Calculated properties

With HSE, we obtain for PbCuScS3 in Cmcm a calculated energy gap of 2.05 eV. Calculations on Cu5V2O8 in P-1 with r2SCANh yield a calculated energy gap of 0.79 eV. With HSEsol, we obtain for InAsTe2 in R-3m a calculated energy gap of 0.00 eV. With GGA-PBEsol, we obtain for ScTi3Zn4 in Im-3m a calculated energy gap of 0.00 eV. With HSE, we obtain for CuBeAlO3 in P3m1 a calculated energy gap of 3.77 eV. Calculations on cesium vanadium trioxide in Pbcm with HSE yield a calculated energy gap of 4.71 eV. In experiments on CsVO3 (Pbcm), the optical gap is 3.37 eV (powder, indirect, Tauc plot). Calculations on RbAuAl2Te4 in P2/m with r²SCAN yield a calculated energy gap of 2.06 eV. Calculations on Li2ScTiB6 in P3m1 with r²SCAN yield a calculated energy gap of 0.00 eV. With r²SCAN, we obtain for NdRhSe3 in P21/m (remark: 4f levels left out) a calculated energy gap of 0.30 eV. Calculations on Ba3CaMg5Bi6 in P31m with HSE yield a calculated energy gap of 1.12 eV. With r²SCAN, we obtain for LaBi3Ge3Se9S3 in R3c a calculated energy gap of 1.47 eV. With HSEsol, we obtain for CaScAsF2 in P3m1 a calculated energy gap of 2.12 eV. Calculations on NdLuSc2O6 in P21/m with DD-RSH-CAM (remark: 4f levels left out) yield a calculated energy gap of 7.44 eV. Calculations on iron(III) titanate in Cmcm with r2SCAN+U yield a calculated energy gap of 2.59 eV. Experiment gives Fe2TiO5 (Cmcm) a band gap of 2.3 eV (pseudobrookite, single crystal, approximate value). With r2SCAN+rVV10, we obtain for Sr3NiO4 in Cmcm a calculated energy gap of 1.98 eV. Calculations on Ra3GaN3 in P21/c with HSE yield a calculated energy gap of 1.39 eV. With G0W0 with spin-orbit coupling, we obtain for Cs2AlTi2BO8 in I-42d a calculated energy gap of 6.93 eV. With r²SCAN, we obtain for monoclinic LiVO3 in C2/c a calculated energy gap of 3.42 eV. In experiments on it, the band gap is 3.1 eV (powder, 295 K, diffuse reflectance). Calculations on Sn3GeS4 in R3 with HSEsol yield a calculated energy gap of 1.68 eV. As measured, Ge0.25Sn0.75S (Pnma) has a band gap of 1.27 eV (nanostructure, diffuse reflectance). With DD-RSH-CAM with spin-orbit coupling, we obtain for Rb3Ca2VMo2O12 in C2/c a calculated energy gap of 6.95 eV. With HSE, we obtain for Cu3AgP8 in P21 a calculated energy gap of 1.46 eV. Calculations on Ga5Sb4P in I-4 with HSE yield a calculated energy gap of 1.07 eV. Calculations on Nb2Ge in Fddd with r²SCAN yield a calculated energy gap of 0.00 eV. Experimentally, Nb2Ge (phase not stated) has a band gap of 0 eV (a metal, no gap). With r²SCAN, we obtain for Fe14CoAl in Cmmm a calculated energy gap of 0.00 eV. Calculations on Zr3SnO8 in Pc with HSE yield a calculated energy gap of 5.13 eV. With HSE, we obtain for Li3GeAs3Te7 in R3 a calculated energy gap of 1.43 eV. Calculations on 8H-carborundum with r²SCAN yield a calculated energy gap of 2.13 eV. Measurements on it find a band gap of 2.86 eV (8H, indirect, exciton gap). With HSE, we obtain for SbBrF2 in Cmc21 a calculated energy gap of 4.80 eV. With HSE, we obtain for thortveitite-type indium pyrosilicate a calculated energy gap of 4.72 eV. With r2SCAN+rVV10, we obtain for AgTaI6 in R-3 a calculated energy gap of 0.94 eV. With HSE, we obtain for Rh2Ir in Pnma a calculated energy gap of 0.00 eV. With DD-r2SCANH with spin-orbit coupling, we obtain for K4Ag2InAlAs4 in I222 a calculated energy gap of 1.44 eV.